First-principles data

Q: What does DFT-HSE06 give for LiIn$_{2}$BiI$_{6}$ (R3)?
A: The calculated minimum vertical band gap is 2.331 eV.

Task: estimate the DFT-HSE06 result for aluminum monoxycarbide (Al$_{2}$CO) (P-4m2) (+3% biaxial strain in the (001) plane).
Answer: calculated minimum vertical band gap 2.711 eV

Task: estimate the r²SCAN+rVV10 result for delafossite CuAlO2 (R-3m) (+1% biaxial strain in the (10-10) plane).
Answer: calculated minimum vertical band gap 2.811 eV

Task: estimate the DFT (LDA) result for SrCuTeF (P4/nmm) (-1.2% uniaxial strain along [100]).
Answer: calculated minimum vertical band gap 1.351 eV

Task: estimate the DFT (LDA) result for δ-gallium(II) selenide (P6$_{3}$mc) (-2% uniaxial strain along [1-100]).
Answer: calculated minimum vertical band gap 0.980 eV
Measurements on GaSe (P63mc) find a band gap of 3.0 eV (film, 2 layers, 77 K, scanning tunnelling spectroscopy).

Task: estimate the DFT-HSE06 result for B$_{7}$P$_{2}$Bi$_{3}$Sb$_{2}$ (R3m).
Answer: calculated minimum vertical band gap 0.738 eV and m$_{h}$* (harmonic average over directions) 0.212 m0

Q: What does DFT-HSE06 give for Ag$_{2}$HgSnS$_{2}$Se$_{2}$ (Fmm2) (+2.4% biaxial strain in the (001) plane)?
A: The calculated minimum vertical band gap is 0.613 eV, the total energy per atom referenced to zero strain is 4.363 meV/atom and the mean in-plane stress σ$_{∥}$ (positive = tensile) is 1.098 GPa.

Task: estimate the DFT-r2SCAN result for KTO (KTaO$_{3}$) (Cmmm).
Answer: calculated minimum vertical band gap 3.294 eV
In the lab, KTaO3 (Pm-3m) shows a smallest direct gap of 4.35 eV (single crystal, spectroscopic ellipsometry).